* FrNa2TaO4 in I-42m: HSE06 calculated minimum direct energy gap 4.848 eV
* Cd5Se3Te2 in Imm2: M08-SO calculated minimum direct energy gap 2.513 eV; vs expt.: CdSe0.6Te0.4 (hexagonal, P63mc): band gap = 1.55 eV (film, optical absorption)
* Cs2TiSe3 in Cmcm, -2% biaxial strain in the (010) plane: LAK calculated minimum direct energy gap 1.223 eV
* Zn2RbCsP2 in P-3m1: vdW-DF calculated minimum direct energy gap 0.731 eV
* SnSi3 in P3m1: SCAN calculated minimum direct energy gap 0.426 eV
* SnGeSi8 in R3m: HSE06 calculated minimum direct energy gap 0.981 eV, hole effective mass mh* harmonically averaged over directions 0.229 m_e
* Mg2CaNAs in P4/mmm: MS2 calculated minimum direct energy gap 0.243 eV
* cubic diamond (carbon), (110)-plane biaxial strain: +1.2%: CAM-B3LYP calculated minimum direct energy gap 9.855 eV, strain energy 6.297 meV/atom, mean biaxial stress (tension positive) 15.07 GPa; vs expt.: unstrained C (diamond, Fd-3m): smallest direct gap = 7.12 eV (single crystal, 133 K, reflectance)
* ThSrBr6 in R-3, (0001)-plane biaxial strain: -1%: HSE06 calculated minimum direct energy gap 5.557 eV
* 3R delafossite CuYO2, ε_[11-20] = +2%, uniaxial: HISS calculated minimum direct energy gap 4.582 eV
* PbLu2Br2 in R-3m: r2SCAN+rVV10 (remark: doubtful: the gap is so narrow that the bands may be crossed or inverted) calculated minimum direct energy gap 0.829 eV
* trirutile-type magnesium tantalate, ε_[110] = +0.8%, uniaxial: r2SCAN calculated minimum direct energy gap 3.407 eV; vs expt.: MgTa2O6 (P42/mnm): optical gap = 4.28 eV (at an unstated temperature, from the absorption edge in transmission, on a single crystal)
* AlGa2PAs2 in I-4m2, (001)-plane biaxial strain: +1.6%, cell clamped out of plane: HSE06 calculated minimum direct energy gap 1.929 eV
* V2CaBa2O8 in R-3m: r2SCAN+D3(BJ) calculated minimum direct energy gap 4.355 eV
* KCsAs2O4 in C2, keeping the CsKSb2O4 lattice: r2SCANh calculated minimum direct energy gap 3.575 eV
* orthorhombic lanthanum yttrium oxide in Pnma, (001)-plane biaxial strain: +2.4%, cell clamped out of plane: HSE06 calculated minimum direct energy gap 6.206 eV
* ZnMgO2 in P4/mmm, ε_[110] = +1%, uniaxial: r2SCANh calculated minimum direct energy gap 4.497 eV; vs expt.: ZnMgO2 (alloy, P63mc): band gap = 4.5 eV (film)
* Hg2Zn3PbS5Se in Cm: B1WC calculated minimum direct energy gap 1.713 eV
* BaZrO3 (barium zirconate) in I4/mcm, applied [110]–[001] shear of +4.5%: HSE06 calculated minimum direct energy gap 4.551 eV; vs expt.: unstrained BaZrO3 (cubic perovskite, Pm-3m): smallest direct gap = 4.86 eV (UV-visible transmittance)
* Li2RbCsTe2 in P4mm, keeping the CsKLi2Te2 lattice: HSE06 calculated minimum direct energy gap 3.065 eV
* Na2GeBr4 in Cmmm: HISS+SOC calculated minimum direct energy gap 4.185 eV
* Na2KPO3S in Cm, (001)-plane biaxial strain: -1.5%: DD-RSH-CAM calculated minimum direct energy gap 7.813 eV
* Li2RbSbBr6 in R-3, (0001)-plane biaxial strain: -0.8%: mBEEF calculated minimum direct energy gap 3.364 eV
* ZrTeS4 in P2/m: HSE06+D3(BJ) calculated minimum direct energy gap 1.433 eV
* LaCdRbF6 in P312: PBEsol calculated minimum direct energy gap 5.138 eV
* Cd4S3Se in Cm: r2SCAN calculated minimum direct energy gap 1.408 eV
* BiAlCl6 in P312: HSE06+D3 calculated minimum direct energy gap 4.684 eV
* Al2Mg2Se3Te2 in P-3m1: PBEsol+D3(BJ) calculated minimum direct energy gap 2.077 eV
* AlIn2N3 in P-3m1, (0001)-plane biaxial strain: -1.6%: HSE06 calculated minimum direct energy gap 2.397 eV
* CaClI in C2/m, ε_[001] = +3%, uniaxial: evGW0@r2SCAN (remark: doubtful: the step to a band edge, which was taken from another method's bands, may not hold here) calculated minimum direct energy gap 6.773 eV
* Ag2CdSnS3Se in Cm: HSE06 calculated minimum direct energy gap 1.167 eV
* LaInO3 (lanthanum indate) in P6_3/mmc, (0001)-plane biaxial strain: -2.4%: HSE06 calculated minimum direct energy gap 4.040 eV, strain energy 12.25 meV/atom, mean biaxial stress (tension positive) -5.449 GPa